crystal, space group, system, theory, remark, result, measured
(11-20)-oriented TiMoN2 surface, P-6m2, film thickness 8.7 Å, PBE, -, avg. NN distance rNN 2.060 Å; z_max − z_min of the slab's atomic positions 7.257 Å; shortest interatomic distance 1.947 Å, -
MgZnTe2, P3m1, -, PBEsol, -, enthalpy of formation -0.59 eV per atom, -
PdPtTe2, R3m, -, revPBE, -, calculated bandgap energy 0.00 eV, -
Ga3AlN2P2, P3m1, "neutral V_{Ga} (site 1 of 3), pure-element reservoirs, 32-atom supercell", PET-OMAD-S (machine-learned potential), -, defect formation enthalpy ΔHf 2.09 eV, -
InSbSe3, R3m, "2D form, 2L", r2SCAN+D3(BJ), -, avg. NN distance rNN 2.758 Å; vertical distance between the top and bottom atoms 16.07 Å; average interlayer spacing 9.519 Å, -
ordered Ge0.1Si0.9, Cm, "neutral Si_{i}, supercell size: 30 atoms, chemical potential limit: Si-rich", PBEsol, -, defect formation enthalpy ΔHf 3.28 eV, -
HfSi4C5, I-4, "B_{C} (next to 4 Si), 1/20 substitution", r2SCAN, -, "length of lattice vector a 7.091 Å; lattice parameter c 4.555 Å; doped-site bond distance d_avg, averaged over the 4 nearest neighbours 2.019 Å; lattice volume change on a per-atom basis 1.134 %", -
LiAuO, Cmme, "neutral V_{O}, 24-atom supercell", PBEsol, -, average outward displacement of the defect's nearest neighbors -0.193 Å; maximum host-atom displacement 0.360 Å, -
MgLaGa, P31m, "Sn_{Mg}, 1/9 substitution", r2SCAN, -, energy of substitution -0.22 eV, -
(111)-oriented Ru surface, Fm-3m, film thickness 13.0 Å, revPBE, -, density of states within about 0.2 eV of the Fermi energy 1.269 states/eV per atom, -
RuSbAs, Pmn2_1, "Mn_{Ru}, -1% biaxial strain in the (010) plane (indexed on the ordered cell), 12.5% Mn doping", PBE, "doubtful: the moment doesn't fit the electron count, so bands are partly filled on this k-mesh", total spin magnetic moment of the cell 2.851 μ_B; maximum spin magnetic moment on a single atom 2.733 μ_B, -
Y2Sc3N5, C2/m, -, PBEsol, -, length of lattice vector a 10.33 Å; lattice parameter b 4.655 Å; lattice parameter c 7.316 Å; interaxial angle β in the conventional cell 134.8 degrees, -
Li2Si, R-3m, "In_{Si}, 1/8 substitution", r2SCAN+D3(BJ), doubtful: it includes the strain energy of another functional's geometry, energy of substitution 0.32 eV, -
InS, R3m, "2D form, 1L", LAK, doubtful: it includes the strain energy of another functional's geometry, enthalpy of formation -0.79 eV per atom, -
MgZnO2, P3m1, -, RPBE, -, calculated largest spacing between adjacent energy levels near the Fermi level 1.802 eV; calculated energy gap between occupied and unoccupied states 1.802 eV, "MgZnO2 (alloy, P63mc): band gap = 4.5 eV (film)"
CdHgZn2S4, P3m1, -, r2SCAN, -, mean atomic volume 22.6 Å3/atom, -
Zr2TiS3Se3, R3, "2D form, 2L", PBE+D3(BJ), -, avg. NN distance rNN 2.511 Å; vertical distance between the top and bottom atoms 8.874 Å; average interlayer spacing 5.849 Å, -
(11-20)-oriented ScAlO3 surface, R-3, film thickness 10.0 Å, SevenNet-l3i5 (machine-learned potential), -, surface energy σ 1.38 J/m2, -
(100)-oriented FeNi4 surface, C2/m, film thickness 3.6 Å, PBE, -, avg. NN distance rNN 2.397 Å; z_max − z_min of the slab's atomic positions 2.562 Å; shortest interatomic distance 2.390 Å, -
(110)-oriented ordered Ba0.5Sr0.5O surface, P4/mmm, film thickness 5.4 Å, optB88-vdW, -, ionization energy 3.16 eV, -
Ca6SnGeO2, Fm-3m, "Sb_{Ge}, 1/4 substitution", PBE+D3(BJ), doubtful, total spin magnetic moment of the cell 0.207 μ_B; maximum spin magnetic moment on a single atom 0.005 μ_B, -
Pb2SeTe, C2/m, "(100) surface, 14.5 Å film", PBEsol, -, ionization energy 4.12 eV, -
SnGeSSe3, Pm, -, SCAN, -, hole effective mass (harmonic mean over directions) 0.547 m_0, -
MgHgZnTe3, Imm2, "(100) surface, 8.9 Å film", HSE06@PBE, -, calculated direct band gap 2.077 eV, -
(100)-oriented GdFeO3-type BaZrS3 surface, -, film thickness 7.1 Å, PBEsol, -, electron affinity 4.46 eV, -
AlGaN2, P4/mmm, -, PBE, -, mean atomic volume 9.2 Å3/atom, -
(11-20)-oriented ordered In0.5Ga0.5N surface, R3m, film thickness 6.8 Å, vdW-DF-cx, -, ionization energy 5.32 eV, -
(11-20)-oriented CdGeO3 surface, R-3c, film thickness 10.6 Å, PBEsol, "doubtful: the cells may differ in a second way, such as a distortion that only some of them made, so their differences needn't come from the stated change", ionization energy 6.28 eV, -
SrCO3, Pnma, "(110) surface, 11.2 Å film", PBE, -, surface energy σ 0.52 J/m2, -
ZrSnSe2Te2, P2/m, "2D form, 1L", PBE+D3(BJ), doubtful, density of states within about 0.2 eV of the Fermi energy 0.280 states/eV per atom, -
GaS, R-3m, "2D form, 3L", LDA, -, electron affinity 4.30 eV, -
(010)-oriented InGaAlBSb4 surface, Cm, film thickness 6.4 Å, PBE, doubtful: the gap is so narrow that the bands may be crossed or inverted, calculated direct band gap 0.026 eV, -